Compound  Space group  Case  expt.  Theory  Remark  Result
Rh2NiCu2Al5  C2/m  +1.6% uniaxial strain along [010]  -  DFT-PBEsol  -  unit-cell edge length a 11.53 Å; cell length b 4.072 Å; cell parameter along the c axis 6.957 Å; mass per unit volume 6.323 g cm⁻³; average nearest-neighbor distance 2.461 Å; shortest Rh–neighbor distance in the first coordination shell 2.531 Å
rubidium lithium vanadium fluoride Rb₂LiV₃F₁₂  R3̄m  -  -  PBE+U  -  unit-cell edge length a 7.503 Å; cell parameter along the c axis 17.84 Å
Zn2HfSnO6  R3  +0.8% biaxial strain in the (11-20) plane  -  DFT-PBEsol  -  unit-cell edge length a 5.295 Å; cell parameter along the c axis 14.29 Å; mass per unit volume 7.578 g cm⁻³; average nearest-neighbor distance 2.001 Å; shortest Zn–neighbor distance in the first coordination shell 1.978 Å; largest Zn–ligand distance in the first coordination shell 2.008 Å
Fe-Pt-Ni compound Fe₂Pt₃Ni₃  P4mm  +2% biaxial strain in the (001) plane  -  DFT-PBEsol  -  unit-cell edge length a 3.820 Å; cell parameter along the c axis 6.982 Å; mass per unit volume 14.22 g cm⁻³; average nearest-neighbor distance 2.515 Å; shortest Ni–neighbor distance in the first coordination shell 2.450 Å; largest Ni–ligand distance in the first coordination shell 2.701 Å
Mn-Co-Ni compound MnCoNi₆  P4/mmm  -  -  DFT-PBEsol  -  unit-cell edge length a 3.486 Å; cell parameter along the c axis 7.003 Å; mass per unit volume 9.095 g cm⁻³; average nearest-neighbor distance 2.448 Å
hafnium cobalt nickel silicide HfCoNi₂Si₄  Pm  at 5 GPa  -  DFT-PBEsol  -  unit-cell edge length a 5.198 Å; cell length b 3.646 Å; cell parameter along the c axis 5.378 Å; mass per unit volume 7.788 g cm⁻³; average nearest-neighbor distance 2.305 Å; shortest Si–neighbor distance in the first coordination shell 2.184 Å
copper tin oxide CuSnO₂  -  2D sheet  -  DFT-PBEsol  -  unit-cell edge length a 3.789 Å; average nearest-neighbor distance 2.002 Å; separation of the outermost nuclei along the surface normal 1.525 Å; shortest Cu–neighbor distance in the first coordination shell 1.926 Å; largest Cu–ligand distance in the first coordination shell 1.926 Å
maricite sodium manganese orthophosphate  -  -1% biaxial strain in the (100) plane  NaMnPO4 (Pnma): a = 10.528, b = 6.321, c = 4.985 Å (on the paper's own axes); unstrained NaMnPO4 (natrophilite, Pnma): density 3.41 g/cm³ (single crystal)  DFT-r2SCAN  not the ground state  unit-cell edge length a 10.61 Å; cell length b 6.267 Å; cell parameter along the c axis 4.929 Å; mass per unit volume 3.505 g cm⁻³; average nearest-neighbor distance 1.734 Å; shortest P–neighbor distance in the first coordination shell 1.528 Å
elemental thallium  P6₃/mmc  -  a = 3.45, c = 5.52 Å (hcp, phase stable below 230 C)  DFT-PBE  doubtful: the k-mesh, or the interpolation on it, may be too coarse  unit-cell edge length a 3.613 Å; cell parameter along the c axis 5.502 Å; average nearest-neighbor distance 3.452 Å; shortest Tl–neighbor distance in the first coordination shell 3.452 Å; largest Tl–ligand distance in the first coordination shell 3.613 Å
hafnium titanate  P2₁  -2.25% biaxial strain in the (001) plane  unstrained HfTiO4 (Pbcn): density 7.21 g/cm³  DFT-PBEsol  -  unit-cell edge length a 4.822 Å; cell length b 4.912 Å; cell parameter along the c axis 5.195 Å; mass per unit volume 7.926 g cm⁻³; average nearest-neighbor distance 1.960 Å; shortest Hf–neighbor distance in the first coordination shell 1.994 Å
MoSSe  P6₃mc  -  -  PBE+D3(BJ)  -  unit-cell edge length a 3.212 Å; cell parameter along the c axis 12.38 Å; mass per unit volume 6.213 g cm⁻³; average nearest-neighbor distance 2.444 Å
Ge₃Si₃N₈  R3  +1% uniaxial strain along [0001]  -  DFT-PBE  -  unit-cell edge length a 9.422 Å; cell parameter along the c axis 5.853 Å; mass per unit volume 4.585 g cm⁻³; average nearest-neighbor distance 1.776 Å; shortest Si–neighbor distance in the first coordination shell 1.746 Å; largest Si–ligand distance in the first coordination shell 1.799 Å
zirconium titanium silicide ZrTi₃Si₈  C222  +1% biaxial strain in the (001) plane  -  DFT-PBE  -  unit-cell edge length a 8.477 Å; cell length b 8.766 Å; cell parameter along the c axis 4.867 Å; mass per unit volume 4.220 g cm⁻³; average nearest-neighbor distance 2.576 Å; shortest Ti–neighbor distance in the first coordination shell 2.565 Å
lanthanum nickel zinc antimonide La₂NiZnSb₄  P4̄m2  -2.4% biaxial strain in the (110) plane  -  DFT-PBEsol  -  unit-cell edge length a 4.309 Å; cell parameter along the c axis 10.08 Å; mass per unit volume 7.895 g cm⁻³; average nearest-neighbor distance 2.851 Å; shortest Ni–neighbor distance in the first coordination shell 2.643 Å; largest Ni–ligand distance in the first coordination shell 2.643 Å
WVS₂Te₂  P3m1  -  -  PBE+D3(BJ)  -  unit-cell edge length a 3.330 Å; cell parameter along the c axis 12.62 Å; mass per unit volume 7.596 g cm⁻³; average nearest-neighbor distance 2.488 Å
CsGe₃VO₉  P6̄c2  -  -  PBE+U  -  unit-cell edge length a 7.148 Å; cell parameter along the c axis 10.03 Å
Fe-Co-Ni-Al compound FeCo₂NiAl₈  P4/mmm  at 4 GPa  -  DFT-PBEsol  -  unit-cell edge length a 5.569 Å; cell parameter along the c axis 5.557 Å; mass per unit volume 4.319 g cm⁻³; average nearest-neighbor distance 2.406 Å; mean Al-site bond distance (CN = 4) 2.410 Å
Hf-Nb compound Hf₅Nb₃  Pm  -  -  DFT (LDA)  -  unit-cell edge length a 5.416 Å; cell length b 2.919 Å; cell parameter along the c axis 9.845 Å; mass per unit volume 12.50 g cm⁻³; average nearest-neighbor distance 2.783 Å; conventional unit cell angle β 91.55 deg
In₂B₅AlN₈  P3m1  -2% biaxial strain in the (0001) plane  -  DFT-PBE  -  unit-cell edge length a 2.804 Å; cell parameter along the c axis 19.80 Å; mass per unit volume 5.207 g cm⁻³; average nearest-neighbor distance 1.648 Å; shortest N–neighbor distance in the first coordination shell 1.476 Å; largest N–ligand distance in the first coordination shell 1.830 Å
indium monoantimonide  P4/mmm  -  InSb (F-43m): density 5.775 g/cm³ (298 K)  DFT-r2SCAN  -  unit-cell edge length a 3.069 Å; cell parameter along the c axis 12.27 Å; mass per unit volume 6.796 g cm⁻³; average nearest-neighbor distance 3.019 Å
MoReS₂Te₂  Imm2  -1% biaxial strain in the (010) plane  -  DFT-r2SCAN  -  unit-cell edge length a 6.945 Å; cell length b 7.413 Å; cell parameter along the c axis 10.22 Å; mass per unit volume 7.591 g cm⁻³; average nearest-neighbor distance 2.488 Å; shortest Re–neighbor distance in the first coordination shell 2.342 Å
scandium copper sulfide ScCuS₂  P3m1  -  a = 3.733, c = 6.098 Å (diffraction)  DFT-PBEsol  -  unit-cell edge length a 3.702 Å; cell parameter along the c axis 5.917 Å; mass per unit volume 4.081 g cm⁻³; average nearest-neighbor distance 2.324 Å; shortest S–neighbor distance in the first coordination shell 2.246 Å; largest S–ligand distance in the first coordination shell 2.527 Å
Sn₃GeTe₃Se  R3m  -3% biaxial strain in the (0001) plane  -  DFT-PBEsol  -  unit-cell edge length a 8.396 Å; cell parameter along the c axis 11.32 Å; mass per unit volume 6.417 g cm⁻³; average nearest-neighbor distance 2.814 Å; shortest Sn–neighbor distance in the first coordination shell 2.807 Å; largest Sn–ligand distance in the first coordination shell 3.358 Å
vanadium tin sulfide VSnS₄  -  2D sheet, +2% uniaxial strain in its plane, at right angles to a shortest lattice vector  -  DFT-PBEsol  -  unit-cell edge length a 3.379 Å; cell length b 6.346 Å; average nearest-neighbor distance 2.401 Å; separation of the outermost nuclei along the surface normal 2.843 Å; shortest S–neighbor distance in the first coordination shell 2.365 Å; largest S–ligand distance in the first coordination shell 2.609 Å
iron molybdenum arsenide FeMoAs₂  Pmn2₁  -4.5% biaxial strain in the (100) plane  -  DFT-PBE  -  unit-cell edge length a 3.550 Å; cell length b 5.548 Å; cell parameter along the c axis 6.058 Å; mass per unit volume 8.395 g cm⁻³; average nearest-neighbor distance 2.439 Å; shortest Mo–neighbor distance in the first coordination shell 2.413 Å
Si6CGe5  P3m1  at 6 GPa  -  DFT-PBE  -  unit-cell edge length a 3.759 Å; cell parameter along the c axis 18.53 Å; mass per unit volume 3.982 g cm⁻³; average nearest-neighbor distance 2.252 Å; shortest Si–neighbor distance in the first coordination shell 1.890 Å; largest Si–ligand distance in the first coordination shell 2.369 Å
Ru-Ir compound RuIr  P6̄m2  -  -  DFT-PBEsol  -  unit-cell edge length a 2.708 Å; cell parameter along the c axis 4.307 Å; mass per unit volume 17.81 g cm⁻³; average nearest-neighbor distance 2.661 Å; shortest Ru–neighbor distance in the first coordination shell 2.661 Å; largest Ru–ligand distance in the first coordination shell 2.708 Å
calcium lead titanium oxide CaPbTi₂O₆  P4mm  -  -  DFT-PBEsol  -  unit-cell edge length a 3.851 Å; cell parameter along the c axis 8.115 Å; mass per unit volume 6.057 g cm⁻³; average nearest-neighbor distance 1.994 Å
GdLaCo4Ni6  Pmmm  -  -  PBE+U  -  unit-cell edge length a 3.986 Å; cell length b 4.816 Å; cell parameter along the c axis 8.823 Å
klockmannite cupric selenide  P6₃/mmc  -2% uniaxial strain along [0001]  unstrained CuSe (klockmannite, P63/mmc): density 6.122 g/cm³ (298 K, X-ray density); unstrained CuSe (α, klockmannite, P63/mmc): a = 3.939, c = 17.25 Å (sub-cell, X-ray diffraction)  DFT-PBEsol  -  unit-cell edge length a 3.980 Å; cell parameter along the c axis 16.86 Å; mass per unit volume 6.139 g cm⁻³; average nearest-neighbor distance 2.350 Å; shortest Cu–neighbor distance in the first coordination shell 2.298 Å; largest Cu–ligand distance in the first coordination shell 2.414 Å
manganese iron ruthenium arsenide Mn₃Fe₂RuAs₃  Amm2  -0.8% uniaxial strain along [100]  -  DFT-PBE  -  unit-cell edge length a 3.434 Å; cell length b 11.06 Å; cell parameter along the c axis 6.490 Å; mass per unit volume 8.117 g cm⁻³; average nearest-neighbor distance 2.441 Å; shortest Mn–neighbor distance in the first coordination shell 2.507 Å
Ta2Mo4CN5  P3m1  -1% biaxial strain in the (0001) plane  -  DFT-PBE  -  unit-cell edge length a 2.868 Å; cell parameter along the c axis 17.36 Å; mass per unit volume 11.12 g cm⁻³; average nearest-neighbor distance 2.185 Å; shortest Ta–neighbor distance in the first coordination shell 2.206 Å; largest Ta–ligand distance in the first coordination shell 2.234 Å